DFT results

crystal; space group; case; theory; remark; result; experiment
L12 FeNi3; -; -; DFT-PBE; -; net magnetic moment μ 1.16 μB per atom; saturation moment per atom 1.2 μB (Cu3Au type, ordered, approximate)
VPO5; C2/c, monoclinic; -; PET-OMat-S+D3(BJ) (machine-learned potential); -; V/N 11.4 Å^3/atom; VPO5 (Pnma): volume 11.87 Å³/atom (diffraction)
ordered Cs0.5Li0.5TaO3; Amm2, orthorhombic; -; DFT-PBE; without LO-TO splitting; highest-frequency Γ mode without LO–TO splitting 824 cm^-1; -
TaNbIn2Se4; P-6m2; at 3 GPa; DFT-PBEsol; -; "lattice parameter a 3.337 angstrom; lattice parameter c 36.20 angstrom; density 7.796 g/cc; average distance from each atom to its closest neighbor 2.627 angstrom; shortest In nearest-neighbour distance 2.828 angstrom; distance from In to its farthest first-shell neighbor 2.862 angstrom"; -
NbP; P63/mmc; -; DFT-PBEsol; -; E_form -0.87 eV/atom; -
MoReNa2O6; R-3, rhombohedral; -; RPBE; -; density of states within about 0.2 eV of the Fermi energy 0.277 states/eV per atom; -
Bi2Sb2As3Br3; Cm; -; DFT (LDA); -; calculated VBM–CBM gap 0.00 eV; -
Ti2NiFe3O8; C2/c, monoclinic; -; PBE+U; -; E_form -2.34 eV/atom; -
willemite-II Si3N4; I-43d, cubic; -; DFT-PBEsol; without LO-TO splitting; highest-frequency Γ mode without LO–TO splitting 921 cm^-1; Si3N4 (P63/m): highest zone-centre phonon 1047 cm⁻¹ (Raman)
Hf5SiN8; R-3m; at 15 GPa; DFT-PBEsol; -; effective mass of electrons 0.30 mₑ; -
CuCsCl3; C2221, orthorhombic; -1% biaxial strain in the (001) plane; DFT-PBEsol; -; V/N 25.3 Å^3/atom; unstrained CuCsCl3 (P6122): volume 26.94 Å³/atom (diffraction)
CsCl-type HgLi; Pm-3m, cubic; -; DFT-PBE; -; V/N 18.5 Å^3/atom; volume 17.76 Å³/atom (diffraction)
CdB2HfO6; R-3, rhombohedral; +2.4% biaxial strain in the (0001) plane, other dimensions held; HSE06@PBE; -; calculated smallest valence-to-conduction band gap at the same k-point 5.758 eV; -
NaBrF; I4/mmm, tetragonal; -; GW (G0W0 from PBE); -; calculated VBM–CBM gap 3.42 eV; -
ZnCd2CaO4; P3m1, trigonal; -; DFT-PBEsol; -; directional harmonic mean hole mass ⟨1/m_h*⟩⁻¹ 0.863 mₑ; -
InPdLi2; F-43m, cubic; -; DFT-PBEsol; -; "lattice parameter a 6.305 angstrom; density 6.231 g/cc; average distance from each atom to its closest neighbor 2.730 angstrom; shortest Pd nearest-neighbour distance 2.730 angstrom; distance from Pd to its farthest first-shell neighbor 2.730 angstrom"; -
ordered Sn0.3Ge0.4Si0.3; Cm, monoclinic; -; GFN1-xTB (tight binding); without LO-TO splitting; highest-frequency Γ mode without LO–TO splitting 361 cm^-1; -
ferroelectric NbLiO3; R3c, rhombohedral; +0.75% biaxial strain in the (0001) plane; hybrid DFT (HSE06); -; calculated smallest valence-to-conduction band gap at the same k-point 4.915 eV; unstrained NbLiO3 (R3c): smallest direct gap 3.9 eV (single crystal, 298 K, direct transition)
Ni8GeSi3; Pm; -1.2% uniaxial strain along [001]; DFT-PBE; -; V/N 11.3 Å^3/atom; -
PtZrSi2; Pmn21, orthorhombic; +1.2% biaxial strain in the (010) plane; DFT-PBE; -; "distance from Zr to its farthest first-shell neighbor 3.576 angstrom; ε_⊥ (normal to the (010) plane) -1.230 %"; -
Pt2Mo-type VNi2; Immm; -; DFT (LDA); -; "density of states within about 0.2 eV of the Fermi energy 0.811 states/eV per atom; ⟨v_F⟩ 3.670 10⁵ m/s"; -
TaOS; Cmmm; -; DFT-PBE; -; V/N 15.6 Å^3/atom; -
CdZn5O6; Pmm2; +2.4% biaxial strain in the (001) plane, other dimensions held; DFT-PBE; -; effective mass of electrons 0.07 mₑ; -
NbAs; I41md, tetragonal; -1.5% uniaxial strain along [100]; DFT-PBE; -; V/N 17.9 Å^3/atom; unstrained NbAs (I41md): volume 17.39 Å³/atom (diffraction)